formula, symmetry, case, functional, remark, result, experimental value
half-Heusler ScPtSb, F-43m, -1% biaxial strain in the (110) plane, r2SCAN meta-GGA, -, calculated density 9.472 g/cm^3; avg. NN distance r_NN 2.730 Å; minimum first-shell distance around Sc 2.729 Å; longest Sc–neighbour distance in the first coordination sphere 2.753 Å; out-of-plane strain ε_⊥ for the (110) orientation 0.782 %, -
hexagonal-diamond germanium, P6₃/mmc, "+3% [11̄00] uniaxial strain, lateral dimensions fixed", DFT (PBEsol), -, "E_strain 8.153 meV atom⁻¹; uniaxial stress (+ tensile, − compressive) 3.626 GPa", -
YIn₃GaN₅, R3m, -, AM05, -, CBM effective mass 0.08 mₑ, -
ilmenite-type sodium niobate, -, -1% equibiaxial strain in (0001), HSE06 hybrid DFT, -, computed minimum vertical band gap 5.719 eV, "unstrained NaNbO3 (Pbcm): smallest direct gap = 4.45 eV (295 K, spectroscopic ellipsometry)"
LaFeCoP₂, I4̄m2, -, MACE-MPA-0 (machine-learned potential), -, Hill shear modulus 50.33 GPa; Hill-averaged Young's modulus 133.4 GPa; elastic constant C11 253.3 GPa; elastic constant C12 85.27 GPa; elastic constant C13 107.3 GPa; elastic constant C33 121.2 GPa, -
NaAlBiH, P6₃mc, -, r2SCAN meta-GGA, -, m_h* (harmonic average over directions) 0.177 mₑ, -
carbon dioxide, R3̄c, external pressure of 3 GPa, HSE06+D3(BJ), -, mean atomic volume 12 Å³ per atom, "CO2 (Pa-3) at ambient pressure: volume = 14.82 Å³/atom (150 K, diffraction)"
Cs₂Li₂ThO₄, C2/m, -, r2SCAN meta-GGA, -, average distance from the Cs site to its 6 nearest neighbors 3.134 Å, -
KAlS₂, I4̄m2, -, HSE06 hybrid DFT, -, lattice constant a 3.665 Å; c-axis length 13.55 Å; calculated density 2.376 g/cm^3; avg. NN distance r_NN 2.532 Å, -
Ti₂Si, P6̄2m, -, OFR2, -, mean atomic volume 15 Å³ per atom, -
La₂Rh₃Ge, R3̄m, -4.5% equibiaxial strain in (0001), DFT (PBEsol), -, "density of states within about 0.2 eV of the Fermi energy 0.607 states/eV per atom; E_strain 55.75 meV atom⁻¹; average in-plane normal stress (+ tensile, − compressive) -11.45 GPa", -
W₃MoRh₂, Fmm2, -, r2SCAN+SOC, -, computed energy band gap 0.0 eV, -
Rb₂Li₂OBr₂, I4/mmm, -, r2SCAN meta-GGA, -, E_f -1.7 eV per atom, -
GaAl₂N₃, Immm, external pressure of 6 GPa, DFT (PBEsol), doubtful: two programs disagree under PBEsol, lattice thermal conductivity (κ_xx + κ_yy + κ_zz)/3 at 300 K 31.69 W m-1 K-1; average lattice thermal conductivity of the isotopically pure crystal at 300 K 31.95 W m-1 K-1, -
In₃Ga₂AsSb₄, R3m, using the In₃Al₂AsSb₄ cell parameters, PET-MAD-S 1.6 (machine-learned potential), -, lowest zone-centre optic mode frequency (negative when imaginary) 29.06 1/cm, -
Hf2WCu, P4/mmm, -, DFT (PBEsol), without LO-TO splitting, highest phonon wavenumber at q = 0 (without LO–TO splitting) 167 1/cm, -